Computed values

Within DFT (r2SCAN), bismuth vanadate (No. 5) (remark: without LO-TO splitting) is found to have a top zone-centre optical mode of 861 1/cm. When BiVO4 (monoclinic, C2/c) is measured, the highest zone-centre phonon is 825 cm⁻¹ (powder, Raman spectroscopy).

Within DFT (r2SCAN), La2ScCrS6 (No. 14) (at 600 kelvin) is found to have an intragrain lattice thermal conductivity along a for a grain size of 100 nm of 1.1 W/(m·K), a κL ∥ b (within one 100 nm grain) of 1.3 W/(m·K) and a c-axis κph within one 100 nm crystallite of 1.3 W/(m·K).

Holes in CaSeO4 (I41/a) was studied in r²SCAN+SOC (remark: The holes are so heavy that they may hop rather than move in bands, which the calculation assumes), where its maximum power factor divided by relaxation time at 300 K equals 19 ×10¹⁰ W/(m K² s), its maximum power factor divided by relaxation time at 600 K equals 21 ×10¹⁰ W/(m K² s) and its maximum power factor divided by relaxation time at 900 K equals 22 ×10¹⁰ W/(m K² s).

Within DFT (r2SCAN), Sr2CrO5 (C2/m) (remark: has imaginary modes) is found to have an optical dielectric constant of 3.77, a refractive index (RI) of 1.94, an optical anisotropy Δn of 0.082, a reflectance R (hν < Eg) of 0.102, an electronic polarizability of 14.8 Å³ per formula unit and a highest polar LO phonon frequency of 993 1/cm.

Within DFT (r2SCAN), barium zirconate (No. 140) is found to have a % change in a per 1% change in cell volume of 0.35 and a percent change in lattice parameter c per 1% change in volume of 0.30.

CaPO3F·2H2O (No. 2) was studied in r²SCAN+rVV10, where its Ca-projected mean phonon frequency equals 224 1/cm, its H-projected mean phonon frequency equals 1686 1/cm, its P-projected mean phonon frequency equals 641 1/cm, its O-projected mean phonon frequency equals 455 1/cm and its F-projected mean phonon frequency equals 338 1/cm.

Electrons in Sr4Al6CrO16 (I-4m2) was studied in HSE06+SOC (remark: The electrons are so heavy that they may hop rather than move in bands, which the calculation assumes), where its Seebeck coefficient (1e+18 cm⁻³ doping, 300 K) equals -678 μV K⁻¹, its Seebeck coefficient (1e+19 cm⁻³ doping, 300 K) equals -479 μV K⁻¹, its Seebeck coefficient (1e+20 cm⁻³ doping, 300 K) equals -283 μV K⁻¹ and its Seebeck coefficient (1e+21 cm⁻³ doping, 300 K) equals -96 μV K⁻¹.

Within DFT (r2SCAN), CuAlGeSe4 (No. 82) is found to have a Cu-projected mean phonon frequency of 116 1/cm, an Al-projected mean phonon frequency of 308 1/cm, a Ge-projected mean phonon frequency of 197 1/cm and a Se-projected mean phonon frequency of 151 1/cm.

AgHg2AlS4 (No. 121) was studied in DFT (r2SCAN), where its F_vib(50 K) equals 33 meV/atom, its F_vib(100 K) equals 26 meV/atom, its F_vib(200 K) equals 1 meV/atom, its F_vib(298 K) equals -33 meV/atom, its F_vib(600 K) equals -181 meV/atom and its F_vib(1000 K) equals -436 meV/atom.

Within DFT (r2SCAN), lanthanum tungsten nitride (No. 161) (remark: signs depend on the cell's orientation) is found to have a bare electronic contribution to r51 of -1.50 pm/V, a bare electronic contribution to r33 of -3.01 pm/V, a bare electronic contribution to r13 of -1.17 pm/V and a bare electronic contribution to r22 of -0.49 pm/V.

K2Zr(NH2)6 (R-3c) was studied in DFT (r2SCAN), where its ε(0) equals 21.7.

YScO2Te (P21/m) was studied in DFT (r2SCAN), where its F_vib(50 K) equals 51 meV/atom, its F_vib(100 K) equals 48 meV/atom, its F_vib(200 K) equals 35 meV/atom, its F_vib(298 K) equals 13 meV/atom, its F_vib(600 K) equals -93 meV/atom and its F_vib(1000 K) equals -291 meV/atom.

Within DFT (r2SCAN), IrSbS (No. 29) (remark: signs depend on the cell's orientation) is found to have an electro-optic coefficient r23 of 0.60 pm/V, an electro-optic coefficient r42 of 0.44 pm/V, an electro-optic coefficient r51 of 0.12 pm/V, an electro-optic coefficient r13 of 0.11 pm/V and an electro-optic coefficient r33 of 0.06 pm/V.

vanadium pentafluoride (No. 62) was studied in r²SCAN+rVV10, where its V-projected mean phonon frequency equals 391 1/cm and its F-projected mean phonon frequency equals 330 1/cm.

stannite Ag2CdSnS4 was studied in r²SCAN+SOC (remark: The undoped crystal's own electrons and holes change the coefficient by 10 μV/K or more up to 10¹⁸ per cm³ at 600 K and up to 10¹⁹ at 900 K, and the second set's often at heavier doping and lower temperature too. Those values, of which some even have their sign reversed, hang on the gap, and on giving electrons and holes the same relaxation time. r2SCAN usually makes a gap too narrow. HSE06 gives these bands a gap of 1.31 eV), where its intrinsic S at T = 600 K (DOS scattering model) equals -515 μV K⁻¹ and its intrinsic S at T = 900 K (DOS scattering model) equals -330 μV K⁻¹.

BaIn (No. 63) was studied in HSE06+SOC, where its undoped Seebeck coefficient at 300 K equals 3 μV K⁻¹, its undoped Seebeck coefficient at 600 K equals -2 μV K⁻¹ and its undoped Seebeck coefficient at 900 K equals -10 μV K⁻¹.

N-type conduction in cesium tetradecahydrononaborate (No. 2) was studied in r²SCAN+SOC, where its Seebeck coefficient (1e+18 cm⁻³ doping, 600 K) equals -731 μV K⁻¹, its Seebeck coefficient (1e+19 cm⁻³ doping, 600 K) equals -533 μV K⁻¹, its Seebeck coefficient (1e+20 cm⁻³ doping, 600 K) equals -334 μV K⁻¹ and its Seebeck coefficient (1e+21 cm⁻³ doping, 600 K) equals -134 μV K⁻¹.

scandium(III) sulfide (No. 2) was studied in DFT (r2SCAN), where its hole Fröhlich coupling constant equals 1.32, its hole polaron binding energy equals 62 meV, its polaron mass for holes equals 0.86 mₑ and its mean LO phonon frequency ωLO equals 46 meV.

VSb2Se4 (No. 12) (at 300 kelvin) was studied in r²SCAN+rVV10, where its median free path of the heat carriers equals 22 nm, its median vg of heat-carrying phonons equals 1.7 km s⁻¹ and its κ-weighted median phonon relaxation time equals 11 ps.

Within DFT (r2SCAN), GaAl3O6 (No. 2) is found to have a first-neighbor distance r(Al–O) of 1.75 Å and a first-neighbor distance r(Ga–O) of 1.82 Å.

Electrons in Ag4ZrSe4 (I-42m) was studied in HSE06+SOC, where its maximum power factor divided by relaxation time at 300 K equals 2.4 ×10¹⁰ W/(m K² s), its maximum power factor divided by relaxation time at 600 K equals 6.6 ×10¹⁰ W/(m K² s) and its maximum power factor divided by relaxation time at 900 K equals 12 ×10¹⁰ W/(m K² s).

Within r²SCAN+rVV10, PbThI6 (No. 163) is found to have a 1D u_rms(Pb) at 298 K of 0.166 Å, a 1D u_rms(Th) at 298 K of 0.137 Å and a 1D u_rms(I) at 298 K of 0.185 Å.

Within DFT (r2SCAN), monoclinic zinc orthoborate (remark: without LO-TO splitting) is found to have a top zone-centre optical mode of 1385 1/cm.

Within r²SCAN+U+rVV10, iron(II) iodide (No. 12) (at 300 kelvin) is found to have a cubic-to-harmonic force ratio in percent at classical thermal displacements of 23, a % of heat-carrying phonon scattering from 4ph processes of 8 and a tunnelling contribution as a percentage of thermal conductivity of 4.

N-type conduction in cubic sodium antimonide (No. 225) was studied in r²SCAN+SOC (remark: The undoped crystal's own electrons and holes change the coefficient by 10 μV/K or more up to 10¹⁸ per cm³ at 900 K, and the second set's often at heavier doping and lower temperature too. Those values hang on the gap, and on giving electrons and holes the same relaxation time. r2SCAN usually makes a gap too narrow. HSE06 gives these bands a gap of 0.96 eV), where its Seebeck coefficient (1e+18 cm⁻³ doping, 300 K) equals -429 μV K⁻¹, its Seebeck coefficient (1e+19 cm⁻³ doping, 300 K) equals -240 μV K⁻¹, its Seebeck coefficient (1e+20 cm⁻³ doping, 300 K) equals -87 μV K⁻¹ and its Seebeck coefficient (1e+21 cm⁻³ doping, 300 K) equals -24 μV K⁻¹.

N-type conduction in Cu2ZnSiSe2S2 (No. 42) was studied in HSE06+SOC, where its Seebeck coefficient (1e+18 cm⁻³ doping, 600 K) equals -384 μV K⁻¹, its Seebeck coefficient (1e+19 cm⁻³ doping, 600 K) equals -199 μV K⁻¹ and its Seebeck coefficient (1e+20 cm⁻³ doping, 600 K) equals -92 μV K⁻¹.

Within r²SCAN+SOC, n-type conduction in CuAu-ordered Ga2AsP is found to have a Seebeck coefficient (1e+18 cm⁻³ doping, 600 K) of -588 μV K⁻¹, a Seebeck coefficient (1e+19 cm⁻³ doping, 600 K) of -394 μV K⁻¹, a Seebeck coefficient (1e+20 cm⁻³ doping, 600 K) of -224 μV K⁻¹ and a Seebeck coefficient (1e+21 cm⁻³ doping, 600 K) of -91 μV K⁻¹.

Within DFT (r2SCAN), ThOs2Si2 (No. 139) is found to have a total e–ph coupling constant of 0.34, a percentage of the electron-phonon coupling constant λ from the three lowest branches of 38 %, a superconducting critical temperature Tc of 0.00 K, an anisotropic superconducting transition temperature of 0.00 K, an electronic heat capacity coefficient renormalised by electron-phonon coupling of 7.5 mJ/(K² mol of formula units) and a spin-summed density of states at the Fermi energy of 0.48 per eV per atom.

silicon oxide phosphate (No. 148) was studied in DFT (r2SCAN), where its centre of the most intense infrared absorption band equals 1098 1/cm, its band strength A of the most intense IR absorption equals 4389 km/mol, its total integrated IR intensity equals 32310 km/mol and its highest polar LO phonon frequency equals 1320 1/cm.

Within DFT (r2SCAN), Mg2InVN4 (No. 31) is found to have an ε(0) of 11.8.

P-type transport in BiSiF7 (No. 4) was studied in HSE06+SOC, where its maximum power factor divided by relaxation time at 300 K equals 8.7 ×10¹⁰ W/(m K² s), its maximum power factor divided by relaxation time at 600 K equals 17 ×10¹⁰ W/(m K² s) and its maximum power factor divided by relaxation time at 900 K equals 20 ×10¹⁰ W/(m K² s).

Within DFT (r2SCAN), La2GeWO8 (No. 82) (remark: signs depend on the cell's orientation) is found to have an electro-optic coefficient r63 of -4.09 pm/V, an electro-optic coefficient r41 of -3.79 pm/V, an electro-optic coefficient r13 of -1.44 pm/V and an electro-optic coefficient r51 of -0.62 pm/V.